Static dielectric constant: calculated and measured

InI (Cmcm): calculated: PBE 41.8; PBE0 40.4; PBEsol 40.7; HSE06+D3 36.1; r2SCAN+D4 47.2 | expt.: 25.7
TiO2-OI (Pbca): calculated: HSE06 29.7; r2SCANh 30 | expt.: 80 (brookite, natural mineral sample); 78 (brookite, mean over directions)
K2MoO4 (C2/m): calculated: r2SCAN+rVV10 6.5; HSE06 8.8; r²SCAN 7.2 | expt.: 6.37 (at room temperature, by microwave dielectric resonance, on a polycrystal)
rhombohedral B4C: calculated: HSE06 8.14; LDA 9.13; PBE0 8.08; PBE 9.2; B3LYP 8.07 | expt.: 10 (rhombohedral)
KSCN (Pbcm): calculated: r²SCAN 5.6; PBEsol 6.225 | expt.: 7.9 (298 K, at 2 MHz)
B1 CsF: calculated: PBE0 10.1; PBE 10.49; HSE06 10.2; LDA 8.544; PBEsol 9.974 | expt.: 7.77 (NaCl structure, 200 K)
scheelite-type BaWO4 (I41/a): calculated: HSE06 9.1; LDA 9.05; PBE0 8.94; PBE 9.79; r2SCAN+D4 8.6 | expt.: 8 (ceramic, microwave frequency); 8.2 (ceramic, microwave frequency, sintered)
α-TeO2 (P41212): calculated: LDA 27; PBE 24.5; PBEsol 26.25; HSE06 19.3; r²SCAN 21.18 | expt.: 23.4 (single crystal, 298 K)